Calculated properties

4H-SiC [P63mc], (0001) plane strained biaxially by -1.5%; CHGNet 0.3.0+D3(BJ) (machine-learned potential); V/N: 10.1 Å³ per atom; vs experiment: unstrained SiC (R3m): volume 10.33 Å³/atom (diffraction)
NbW3Te8 [P-6m2]; rev-vdW-DF2; V/N: 25.8 Å³ per atom
WMo2ReTe8 [Pmm2]; rev-vdW-DF2; V/N: 25.4 Å³ per atom
ordered Al0.5Ga0.5N [P3m1]; GGA-PBE; V/N: 11.2 Å³ per atom